Calculated properties

tetragonal HfZr3S8 [P-4m2] / HSE06@PBE / computed band gap 1.79 eV
rhombohedral TlGaSeTe [R3m] / RPBE+D3 / computed band gap 0.20 eV
Ni3Ag3Bi2 [Pm] / r²SCAN / computed band gap 0.00 eV
hexagonal ZnS, -0.5% uniaxial strain along [0001] / GGA-PBE / computed band gap 2.11 eV; vs measured: unstrained ZnS (2H, P63mc): band gap = 3.91 eV (2 K, gap at Gamma)
tetragonal MnO2 [P4_2nm] / GGA-PBE / computed band gap 0.44 eV; vs measured: MnO2 (P42/mnm): band gap = 0.26 eV (powder)
orthorhombic PdSi, +4.5% biaxial strain in the (010) plane / GGA-PBEsol / computed band gap 0.00 eV; vs measured: unstrained PdSi (B31, Pnma): band gap = 0 eV (a metal, no gap)
brucite-type H2CdO2, -1.6% biaxial strain in the (0001) plane / GW (G₀W₀@PBE) / computed band gap 3.38 eV; vs measured: H2CdO2 (P-3m1): band gap = 4.45 eV (nanostructure, 40 nm, optical absorption)
MgZnGa4O8 [F-43m] / WC / computed band gap 2.58 eV; vs measured: Zn0.5Mg0.5Ga2O4 (alloy, spinel, Fd-3m): band gap = 4.75 eV (single crystal)
orthorhombic HfTi3O8 [C222] / GW (G₀W₀@PBEsol) / computed band gap 3.90 eV
rhombohedral Ge2SiC2 [R3m] / GGA-PBEsol / computed band gap 0.00 eV
KAuS5 [Ibam], +2.4% shear strain between [010] and [001] / HSE06@PBE / computed band gap 2.59 eV
trigonal Cu2InAlO4 [P-3m1] / GW (G₀W₀@PBE) / computed band gap 1.67 eV
AlB2-type YB2 [P6/mmm], -2% uniaxial strain along [11-20] / GGA-PBEsol / computed band gap 0.00 eV; vs measured: unstrained YB2 (P6/mmm): band gap = 0 eV (metallic, no gap)
SiGe [P-6m2], +0.8% biaxial strain in the (10-10) plane / GFN1-xTB (tight binding) (remark: doubtful: the gap is so narrow that the bands may be crossed or inverted) / computed band gap 0.05 eV; vs measured: Si0.5Ge0.5 (alloy, amorphous): optical gap = 1.45 eV (film, hydrogenated a-Si,Ge:H, about 50 at.% Ge, glow discharge, Tauc plot)
SnSi3 [P3m1] / HSE / computed band gap 0.58 eV
tetragonal SnGe2Te3 [P4/mmm], at 8 GPa / HSE / computed band gap 0.00 eV
hexagonal GaP / GW (G₀W₀@PBE) / computed band gap 2.12 eV; vs measured: GaP (wurtzite, P63mc): band gap = 2.13 eV (nanostructure, 4 K)
orthorhombic Ni4As3Bi [Pmm2] / r²SCAN / computed band gap 0.00 eV
orthorhombic ZnB4Sn [Pmmm], at 8 GPa / rev-vdW-DF2 / computed band gap 0.00 eV
hexagonal GaN / GW (G₀W₀@PBE) / computed band gap 2.62 eV; vs measured: band gap = 3.5 eV (bulk)
cubic Ru3HgC [Pm-3m], -3% uniaxial strain along [110], other dimensions held / rev-vdW-DF2 / computed band gap 0.00 eV
orthorhombic ZnGeO2 [Cmc2_1] / HSE06@PBE (remark: doubtful: the step to a band edge, which was taken from another method's bands, may not hold here) / computed band gap 2.48 eV
Ru3Ir2NiCu2 [C222] / GGA-PBE / computed band gap 0.00 eV
monoclinic Co3Fe [C2/m] / WC / computed band gap 0.00 eV
half-Heusler TiPtGe [F-43m] / GGA-PBE / computed band gap 0.91 eV
orthorhombic MoCr2Si6 [C222] / GGA-PBE / computed band gap 0.23 eV
InI [Cmcm] / GW (G₀W₀@LDA) / computed band gap 2.00 eV
tetragonal HgZnTe2 [P-4m2] / GGA-PBEsol (remark: doubtful: the gap is so narrow that the bands may be crossed or inverted) / computed band gap 0.14 eV
monoclinic Ge2STe [Pm], -0.8% biaxial strain in the (001) plane / HSE (remark: doubtful: the step to a band edge, which was taken from another method's bands, may not hold here) / computed band gap 0.23 eV
rhombohedral In3AlO6 [R3], +2.4% biaxial strain in the (0001) plane / HSE06@PBE / computed band gap 2.75 eV
tetragonal LaVO4, +2% biaxial strain in the (100) plane / TPSS / computed band gap 3.16 eV; vs measured: LaVO4 (P21/c): optical gap = 3.4 eV (roughly, from a Tauc plot that assumes an indirect gap, at room temperature, by diffuse reflectance, on a polycrystal)
trigonal GaAlSb2 [P3m1], -3% biaxial strain in the (11-20) plane / WC (remark: doubtful: the gap is so narrow that the bands may be crossed or inverted) / computed band gap 0.06 eV